K2Cr2O7 (C2/c): calculated and measured properties

Volume
- calculated, r2SCAN+U: 16.13 Å³/atom
- calculated, r²SCAN: 16.13 Å³/atom
- experiment: 16.30 Å³/atom (293 K, diffraction)